Calculated properties

trigonal InGaP2 [P3m1], (0001)-plane biaxial strain: +1.6% by PBEsol (remark: doubtful: the pseudopotential, basis or grid may have caused an error) => lowest zone-center optical phonon frequency (negative if imaginary) 60.06 1/cm
wurtzite InSb [P63mc] by r2SCAN => lowest zone-center optical phonon frequency (negative if imaginary) 32.42 1/cm
tetragonal Fe4Co3Pt [P4/mmm], with the lattice vectors of Fe4Co3Ni by PBEsol => density of electronic states g(E) within roughly 0.2 eV on either side of the Fermi level 0.978 states/eV per atom, near-E_F spin polarization -69.77 %, maximum site-projected spin moment 2.790 μ_B
CaPd2Ge2 [I4/mmm], +3% biaxial strain in the (001) plane, other dimensions held by r2SCAN => density of electronic states g(E) within roughly 0.2 eV on either side of the Fermi level 0.503 states/eV per atom, strain energy per atom 17.40 meV atom⁻¹, average in-plane stress (σ_xx + σ_yy)/2 (tensile > 0) 4.868 GPa
monoclinic Ag2Cu3NiSn2 [Pm] by LDA => volume per atom 14.5 Å³ per atom
orthorhombic WMoO6 [Amm2], (001)-plane biaxial strain: +3% by vdW-DF-C09 => strain energy per atom 31.15 meV atom⁻¹, average in-plane stress (σ_xx + σ_yy)/2 (tensile > 0) 13.45 GPa
B1 ScN by PBEsol => volume per atom 11.2 Å³ per atom; vs lab value: volume 11.46 Å³/atom (diffraction)
Hf4CN [I-4m2], -0.75% biaxial strain in the (001) plane by PBEsol => volume per atom 15.5 Å³ per atom
tetragonal Sr2ZrSnO6 [P4/m], (001)-plane biaxial strain: -1% by PBE => computed lowest direct bandgap 3.948 eV
rock-salt MgO, under biaxial strain of +3% in the (001) plane, other dimensions fixed by CHGNet 0.3.0 (machine-learned potential) => strain energy per atom 15.47 meV atom⁻¹, average in-plane stress (σ_xx + σ_yy)/2 (tensile > 0) 8.142 GPa
RbSr3AsSe2 [P4/mmm], -3% biaxial strain in the (001) plane, other dimensions held by r2SCAN => computed VBM–CBM gap 0.00 eV
orthorhombic MnAl2Te4 [Fmm2] by PBEsol => a 8.311 Å, lattice parameter b 8.331 Å, unit cell dimension c 12.19 Å, density 4.875 g/cm^3, mean nearest-neighbour (NN) spacing 2.645 Å, minimum first-shell distance around Te 2.640 Å
In8Se5S3 [Cm] by PBE+D3(BJ) => direction-averaged hole mass m_h (harmonic mean) 0.182 m0
rhombohedral CrCoO3 [R3c] by PBE (remark: not the ground state) => computed VBM–CBM gap 0.34 eV
rock-salt BaSe [Fm-3m] by PBE => G_H 21.28 GPa, VRH-averaged elastic modulus E 53.34 GPa, elastic stiffness constant C11 80.25 GPa, elastic stiffness constant C12 14.00 GPa, elastic stiffness constant C44 15.70 GPa
alpha-GeSe by rev-vdW-DF2 => ΔE_f -0.25 eV/atom; vs lab value: formation enthalpy -50.3 kJ/mol (298.15 K)
monoclinic BiSb3Se4Te2 [Pm] by PBE+D3(BJ) => volume per atom 28.4 Å³ per atom
trigonal HgGeNAs [P3m1] by PBE => volume per atom 20.7 Å³ per atom
cubic In4As3P [P-43m] by PBE+D2 => volume per atom 27.0 Å³ per atom
monoclinic Sc2In3B3N8 [Pm] by MACE-MPA-0 (machine-learned potential) (remark: without LO-TO splitting) => highest optical phonon frequency at Γ 948 1/cm
RuCo [P3m1], -1% biaxial strain in the (0001) plane by revPBE => total magnetic moment per atom 0.55 Bohr magnetons per atom
TlNbO4 [Cmmm] by PBE => direction-averaged hole mass m_h (harmonic mean) 2.440 m0
SnPbTi2O6 [P4mm] by PBE => density 6.110 g/cm^3, mean nearest-neighbour (NN) spacing 1.977 Å, a 5.415 Å, unit cell dimension c 4.797 Å
hexagonal CrFeGe [P-62m] by PET-OMat-S (machine-learned potential) (remark: doubtful: it relaxed to a cell whose proportions differ from the given one's by over 8%) => volume per atom 13.1 Å³ per atom
monoclinic Sr4Cd4Pb3Te3 [Cm], (001)-plane biaxial strain: -3% by PBE => volume per atom 33.1 Å³ per atom
orthorhombic Ti2CuAl [Cmmm], +1.2% [100] uniaxial strain by EAM (force field) => strain energy per atom 0.607 meV atom⁻¹, uniaxial normal stress (compression negative) 0.931 GPa
6H-SiC, P63mc symmetry prior to optimization by vdW-DF-C09 (remark: doubtful: it includes the strain energy of another functional's geometry) => structural energy difference relative to the R3m form -0.61 meV atom⁻¹
Sc2AlGaSiO8 [Cm], -1% biaxial strain in the (010) plane by PBEsol => strain energy per atom 2.257 meV atom⁻¹, average in-plane stress (σ_xx + σ_yy)/2 (tensile > 0) -3.532 GPa
orthorhombic MgCo3O4 [Amm2] by rigid-ion Morse (force field) (remark: not the ground state; without LO-TO splitting) => highest optical phonon frequency at Γ 666 1/cm
orthorhombic MoAl4 [Immm], under 2 GPa by PBEsol => total magnetic moment per atom 0.08 Bohr magnetons per atom
Ca2NF [P-3m1] by LAK => volume per atom 15.9 Å³ per atom
CoSnO3 [R-3] by PBE => volume per atom 11.7 Å³ per atom